First-principles data

Crystal & Space group & System & Method & Remark & Computed band gap [eV] & lab value \\
\hline
rhombohedral InAlO₃ & No. 146 & - & PBE0@PBE & - & 4.78 & - \\
orthorhombic Ga₆P₅As & No. 21 & - & r²SCAN & - & 1.75 & - \\
InS & - & two-dimensional (2D) nanosheet, lattice parameters set to InSe values & HSE06@PBE & - & 2.00 & - \\
zinc-blende SnC & - & pressure: 12 GPa & GW (G0W0 from PBE) & - & 1.53 & - \\
tetragonal ZnSnO₂ & No. 99 & pressure: 1.5 GPa & PBE+D2 & - & 1.31 & - \\
trigonal In₂AlAs₃ & No. 156 & uniaxial strain ∥ [1-100]: -3% & HSE03 & - & 0.77 & - \\
HfSnO4 & Cmmm & -0.5% uniaxial strain along [001] & GGA-PBEsol & - & 2.10 & - \\
tetragonal TiCrC₂ & No. 123 & - & DFT-LDA & doubtful & 0.00 & - \\
alpha-LiFePO₄ & - & - & GGA-PBE & not the ground state & 0.34 & - \\
rhombohedral ordered Ge₀.₂₅Si₀.₇₅O₂ & No. 160 & - & DFT-LDA & - & 4.92 & - \\
NaYbTe2 & R-3m & - & HSEsol & 4f levels left out & 1.76 & - \\
cubic NaTaO₃ & - & - & GW (G0W0 from PBE) & - & 3.66 & NaTaO3 (perovskite): band gap 4.0 eV (approximate value) \\
monoclinic PdAu₄Cu₃Sn₄ & No. 12 & uniaxial strain ∥ [001]: -2.4% & GGA-PBE & - & 0.00 & - \\
monoclinic ordered Sn₀.₅Ge₀.₅Sb₂Te₄ & No. 12 & biaxially strained by +1% in the (100) plane & DFT-LDA & doubtful: the gap is so narrow that the bands may be crossed or inverted & 0.10 & - \\
orthorhombic BaPbTi₂O₆ & No. 38 & - & HSE03 & - & 3.27 & - \\
hexagonal CaMg₁₄W & No. 187 & - & GGA-PBEsol & - & 0.00 & - \\
tetragonal ordered Sc₀.₈In₀.₂N & No. 87 & biaxially strained by -2.4% in the (100) plane & HSE03 & - & 1.83 & - \\
Zr2GeSiO8 & I-4 & +3% biaxial strain in the (110) plane, other dimensions held & HSE06@PBE & - & 5.63 & - \\
Y3GaN4 & Cmmm & on the lattice of Y3InN4 & AM05 & - & 0.58 & - \\
FeCo2Ni & Pmm2 & - & LDA (VWN) & - & 0.00 & - \\
Ge4SSe3 & P21 & -1.2% uniaxial strain along [010] & rev-vdW-DF2 & - & 0.68 & GeS0.25Se0.75 (alloy, Pnma): band gap 1.27 eV (nanostructure, diffuse reflectance) \\
orthorhombic AlBN₂ & No. 25 & pressure: 3 GPa & PBE0 & - & 4.43 & - \\
cubic ordered KTa₀.₅Nb₀.₅Se₃ & No. 225 & pressure: 4 GPa & DFT-LDA & - & 0.00 & - \\
trigonal ordered In₀.₅Ga₀.₅P₀.₅As₀.₅ & No. 156 & - & HSE06@PBE & - & 0.83 & - \\